First-principles data

## NbV3O10 (P1), at 6 GPa
PET-MAD-S 1.6 (machine-learned potential) results
volume: 11.8 Å³ per atom

## cubic LiLuNiPb (F-43m, cubic)
PET-OMat-S (machine-learned potential) results
volume: 17.6 Å³ per atom

## monoclinic lead tetragermanate (C2, monoclinic), uniaxial strain ∥ [100]: +3.6%
PBEsol results
volume: 13.0 Å³ per atom
observed: unstrained PbGe4O9 (C2): volume 12.59 Å³/atom (diffraction)

## trigonal CdHgZnS3 (P3m1, trigonal)
PBEsol results
volume: 23.1 Å³ per atom

## monoclinic Cs3RhF6 (C2/m, monoclinic), uniaxial strain ∥ [010]: +1%
r²SCAN results
volume: 21.4 Å³ per atom

## GaB3NP3 (Pm)
BEEF-vdW results
volume: 12.2 Å³ per atom

## monoclinic Ti2CN (C2/m, monoclinic), uniaxial strain ∥ [100]: +1.5%
PBEsol results
volume: 9.7 Å³ per atom

## cubic BaZrO3 (Pm-3m)
HISS results
volume: 14.6 Å³ per atom
observed: volume 14.73 Å³/atom (diffraction)

## tetragonal CaLaSe2 (P4/mmm, tetragonal), (001)-plane biaxial strain: -1.5%
PBEsol+SOC results
volume: 25.7 Å³ per atom

## ZrSiC2 (P63mc)
WC results
volume: 13.3 Å³ per atom

## tetragonal CrCo4Al3 (P4/mmm, tetragonal)
MACE-MPA-0 (machine-learned potential) results
volume: 11.6 Å³ per atom

## Cu2AgSb (P4/mmm)
PET-OMat-S (machine-learned potential) results
volume: 16.5 Å³ per atom